GGA-PBEsol predicts that MnGa4 (Im-3m) has a volume of 17 Å³ per atom.
SevenNet-0 (machine-learned potential) predicts that ordered GeS0.5Se1.5 (C2) (biaxially strained by -1.2% in the (001) plane) has a volume of 28 Å³ per atom.
GGA-PBE gives Cu2PbSiSe4 (I-4) a volume of 25 Å³ per atom.
GGA-PBE gives Li3SbNi2O6 (C2/c) (biaxially strained by -0.75% in the (100) plane) a volume of 10 Å³ per atom. As measured, unstrained Li3SbNi2O6 (C2/m) has a volume of 9.40 Å³/atom (298 K, diffraction).
GGA-PBEsol gives CsCNO (Pnma) a volume of 23 Å³ per atom.
GGA-PBEsol predicts that In4AlSbPAs5 (Cm) has a volume of 27 Å³ per atom.
GGA-PBE predicts that InBAsSb (Pmm2) has a volume of 24 Å³ per atom.
PBE+D3(BJ) predicts that AlBN2 (Imm2) (-0.8% uniaxial strain along [010]) has a volume of 10 Å³ per atom.